Computed values

Crystal; Space group; Case; observed; Theory; Remark; Result
Li2TaNbO6; R-3; -; -; PBE; without LO-TO splitting; highest-frequency Γ mode without LO–TO splitting 867 cm⁻¹
CaCu5-type Co₅La; P6/mmm; +1% uniaxial strain along [1-100]; unstrained Co5La (P6/mmm): ordered moment = 1.6 μB (for Co, 293 K, time-of-flight neutron powder diffraction); LDA; -; "electronic density of states near the Fermi level (within about 0.2 eV) 1.746 states/eV per atom; spin polarisation in the vicinity of the Fermi level -68.72 %; largest local magnetic moment (spin contribution) 1.412 μ_B"
trigonal ZnCdSSe; P3m1; -; -; r2SCAN; -; "a-axis lattice constant 4.059 Å; c lattice constant 13.47 Å; theoretical density 4.990 g/cc; average nearest-neighbor distance 2.454 Å; shortest center-to-vertex distance in the Zn coordination polyhedron 2.326 Å; longest center-to-vertex distance in the Zn coordination polyhedron 2.476 Å"
rhombohedral MgAg₂C₂O₆; R-3; -; -; LAK; -; average volume per atom 11.3 A^3/atom
Ga2AlAs3; Imm2; +1.6% biaxial strain in the (001) plane, other dimensions held; -; GFN1-xTB (tight binding); without LO-TO splitting; highest-frequency Γ mode without LO–TO splitting 306 cm⁻¹
PtMn3; Pm-3m; on the lattice of PtNi3; PtMn3 (Pm-3m): ordered moment = 3 μB (for Mn, give or take 0.3, at 77 K, by neutron diffraction, on a powder); PW91; -; "electronic density of states near the Fermi level (within about 0.2 eV) 1.145 states/eV per atom; spin polarisation in the vicinity of the Fermi level 13.97 %; largest local magnetic moment (spin contribution) 0.857 μ_B"
tetragonal CdAs₂; I4₁22; -; formation enthalpy = -17.5 kJ/mol (tetragonal, 298 K); PET-MAD-S 1.6 (machine-learned potential); -; E_form -0.14 eV/atom
α-Si₃N₄; -; at 6 GPa; Si3N4 (P31c) at ambient pressure: volume = 10.49 Å³/atom (diffraction); GFN1-xTB (tight binding); -; average volume per atom 11.1 A^3/atom
tetragonal Pt₄SiGe₃; I4mm; -; -; MACE-MPA-0 (machine-learned potential); -; "VRH shear modulus G 42.00 GPa; Hill Young's modulus EH 115.8 GPa; C11 226.0 GPa; C12 116.2 GPa; C13 110.2 GPa; C33 321.7 GPa"
monoclinic GeSiN₂O; Cc; -; -; PBE; -; computed bandgap energy 3.66 eV
tetragonal SnTiSr₂O₆; I4/m; +1% biaxial strain in the (001) plane, other dimensions held; -; PET-MAD-S 1.6 (machine-learned potential); -; "strain energy per atom 2.867 meV/atom; average in-plane stress (σxx + σyy)/2 (tensile > 0) 3.568 GPa"
trigonal Mo₂W₂Se₃Te₅; P3m1; +2% uniaxial strain along [0001], other dimensions held; -; GLLB-SC; -; computed bandgap energy 0.51 eV
rhombohedral Sc₂CN; R-3m; -; -; PBE; -; average volume per atom 12.2 A^3/atom
SbSeBr; Pnma; -; -; MACE-MPA-0+D3(BJ) (machine-learned potential); -; average volume per atom 29.7 A^3/atom
cubic TiTe; Fm-3m; -; TiTe (P63/mmc): volume = 20.34 Å³/atom (diffraction); PBEsol; "not the ground state; doubtful"; average volume per atom 21.6 A^3/atom
rhombohedral TaTiCN; R3m; -; -; r2SCAN; -; "electronic density of states near the Fermi level (within about 0.2 eV) 0.326 states/eV per atom; Fermi velocity averaged over the Fermi surface 6.724 10⁵ m/s"
monoclinic SnSiGe₂; C2/m; +2% biaxial strain in the (001) plane; -; PBE; -; average volume per atom 26.4 A^3/atom
TiSi2O6; C2; +0.75% biaxial strain in the (001) plane; -; PET-MAD-S 1.6 (machine-learned potential); -; "strain energy per atom 0.338 meV/atom; average in-plane stress (σxx + σyy)/2 (tensile > 0) 0.498 GPa"
orthorhombic MnTe; Cmcm; -; MnTe (hexagonal, P63/mmc): density = 6 g/cm³ (298 K); PBEsol; -; "a-axis lattice constant 3.889 Å; unit cell dimension b 7.387 Å; c lattice constant 5.767 Å; theoretical density 7.318 g/cc; average nearest-neighbor distance 2.731 Å; shortest center-to-vertex distance in the Mn coordination polyhedron 2.731 Å"
hexagonal diamond Si; P6₃/mmc; +4.5% biaxial strain in the (0001) plane; unstrained Si (Fd-3m): volume = 20.02 Å³/atom (diffraction); PBEsol; -; average volume per atom 21.6 A^3/atom
ScB3N4; P-6m2; -; -; r2SCAN+rVV10; -; electronic density of states near the Fermi level (within about 0.2 eV) 0.125 states/eV per atom
orthorhombic In₁₀Rh₂ZrCa; Pmmm; -3.6% uniaxial strain along [001]; -; PET-MAD-S 1.6 (machine-learned potential); -; "strain energy per atom 8.965 meV/atom; uniaxial stress (tension positive) -3.553 GPa"
orthorhombic AuSbPI; Pmc2₁; at 1 GPa; -; PBE+D3(BJ); -; "longest center-to-vertex distance in the Au coordination polyhedron 2.859 Å; (V − V0)/V0 -1.564 %"
monoclinic AlB₂N₃; Cc; -; -; r2SCAN; -; average volume per atom 8.9 A^3/atom
rhombohedral BiSc₂LaO₆; R32; -; -; PBE; -; average volume per atom 13.5 A^3/atom
tetragonal W₂CdBaO₈; I-4; -; -; HSE06@PBE; -; computed bandgap energy 4.46 eV
Cd5Se2Te3; I-4m2; -; -; AM05+U; -; me* 0.05 m_0
orthorhombic MoO₃; Pna2₁; -; -; r2SCAN; doubtful; mh* (harmonic average over directions) 3.436 m_0
triclinic CoRh₃Li₄O₈; P-1; -; -; r2SCAN; -; net spin moment 0.25 μ_B/atom
Mg3CuCl8; -; sheet, +1.6% biaxial strain in its plane; -; PBE; -; "average nearest-neighbor distance 2.471 Å; out-of-plane distance between the outermost atoms 2.764 Å; shortest center-to-vertex distance in the Mg coordination polyhedron 2.499 Å; longest center-to-vertex distance in the Mg coordination polyhedron 2.575 Å"
trigonal ZnMn₂Te₃; P-3m1; -; -; HSEsol; -; largest local magnetic moment (spin contribution) 4.368 μ_B
CuPt-ordered Ga₂PAs; R3m; -; GaP0.5As0.5 (alloy, F-43m): smallest direct gap = 2.04 eV (polycrystal, 1e+17 carriers per cm³, 300 K, electroreflectance); HSE06@PBE; -; computed smallest valence-to-conduction band gap at the same k-point 1.803 eV